How well do first-principles methods describe BaCo2P2O8 (R-3)?

Lattice constant c: calculated: r2SCAN 23.38 Å; PBE 24.18 Å | lab: 23.1 Å (4.2 K); 23.216 Å
Volume: calculated: PBE 12.47 Å³/atom; r²SCAN+U 12.2 Å³/atom; r2SCAN 12.14 Å³/atom; MACE-MPA-0 (machine-learned potential) 12.81 Å³/atom | lab: 12.15 Å³/atom (298 K, diffraction)
Lattice constant a: calculated: r2SCAN 4.834 Å; PBE 4.82 Å | lab: 4.855 Å (298 K); 4.85 Å (4.2 K)